{"compound": "Ir8Li3CuGe4", "space_group": "I4/mmm, no. 139", "method": "r2SCAN+SOC", "V/N [Å3/atom]": 13}
{"compound": "Pb3ZnS4", "space_group": "P4/mmm, no. 123", "method": "MS-B86bl", "V/N [Å3/atom]": 25}
{"compound": "Mg4Zn3CdSe8", "space_group": "C2, no. 5", "method": "PET-MAD-S 1.6 (machine-learned potential)", "V/N [Å3/atom]": 25}
{"compound": "Zn2SiO4", "space_group": "I-42d", "system": "at 2.5 GPa", "experimental value": "Zn2SiO4 (R-3) at ambient pressure: volume 12.52 Å³/atom (diffraction)", "method": "rigid-ion Morse (force field)", "V/N [Å3/atom]": 11}
{"compound": "C10H10F6IN2P", "space_group": "C2/m", "experimental value": "volume 12.51 Å³/atom (240 K, diffraction)", "method": "rVV10", "V/N [Å3/atom]": 12}
{"compound": "MoPt2", "space_group": "Immm, no. 71", "system": "at 12 GPa", "experimental value": "MoPt2 (Immm) at ambient pressure: volume 14.77 Å³/atom (diffraction)", "method": "PET-OMAD-S (machine-learned potential)", "V/N [Å3/atom]": 14}
{"compound": "Sn3SiC", "space_group": "Ima2", "system": "at 1 GPa", "method": "DFT-PBEsol", "V/N [Å3/atom]": 20}
{"compound": "demicheleite-(I) (bismuth sulfoiodide)", "experimental value": "volume 29.62 Å³/atom (diffraction)", "method": "r2SCAN+D3(BJ)", "V/N [Å3/atom]": 31}
{"compound": "Sc4BiSe3", "space_group": "Pmmm, no. 47", "system": "uniaxial strain ∥ [010]: -1.2%", "method": "DFT-HSE06", "V/N [Å3/atom]": 22}
{"compound": "Cr2MoVN4", "space_group": "P-6m2, no. 187", "system": "(0001) biaxial strain, ε = -1.5%", "method": "DFT-PBEsol", "V/N [Å3/atom]": 8}
{"compound": "Ta3GaC2", "space_group": "P63/mmc, no. 194", "method": "DFT-PBEsol", "V/N [Å3/atom]": 13}
{"compound": "V2MoGe2", "space_group": "P4/mbm, no. 127", "method": "r2SCAN+D3(BJ)-ATM", "V/N [Å3/atom]": 14}
{"compound": "Mn2O3 (manganese(III) oxide)", "space_group": "R-3, no. 148", "system": "(0001) biaxial strain, ε = -3%", "experimental value": "unstrained Mn2O3 (R-3): volume 9.87 Å³/atom (diffraction)", "method": "DFT-r2SCAN", "V/N [Å3/atom]": 10}
{"compound": "Be3Hg5S7Se", "space_group": "P3m1, no. 156", "method": "DFT-PBEsol", "V/N [Å3/atom]": 21}
{"compound": "fergusonite lutetium niobate", "space_group": "C2/c, no. 15", "method": "DFT-PBEsol", "V/N [Å3/atom]": 12}
{"compound": "FeIr4Cd3", "space_group": "P4/mmm, no. 123", "method": "DFT-HSE06", "V/N [Å3/atom]": 16}
{"compound": "LaCuSb2O7Cl", "space_group": "P4/mmm", "system": "at 12 GPa", "method": "DFT-r2SCAN", "V/N [Å3/atom]": 14}
{"compound": "ε-tricobalt nitride", "method": "DFT (LDA)", "V/N [Å3/atom]": 9}
{"compound": "Bi2Sb2SeTe5", "space_group": "Cm", "method": "rev-vdW-DF2", "remark": "doubtful: it relaxed to a cell whose proportions differ from the given one's by over 8%", "V/N [Å3/atom]": 33}
{"compound": "Fe4Pd3Ni", "space_group": "I4/mmm, no. 139", "method": "DFT-PBEsol", "V/N [Å3/atom]": 13}
{"compound": "Mo2FeB2 (molybdenum iron boride)", "space_group": "P4/mbm, no. 127", "system": "(110) biaxial strain, ε = +1.6%", "experimental value": "unstrained Mo2FeB2 (P4/mbm): volume 10.60 Å³/atom (diffraction)", "method": "SevenNet-l3i5 (machine-learned potential)", "V/N [Å3/atom]": 11}
{"compound": "Ba2Ir3Pt", "space_group": "R-3m", "method": "DFT-r2SCAN", "V/N [Å3/atom]": 21}
{"compound": "CoPt7", "space_group": "I4/mmm", "system": "-0.8% biaxial strain in the (001) plane", "method": "EAM (force field)", "V/N [Å3/atom]": 14}
{"compound": "NaAu3ZrTe4", "space_group": "P-43m, no. 215", "method": "DFT-PBEsol", "V/N [Å3/atom]": 30}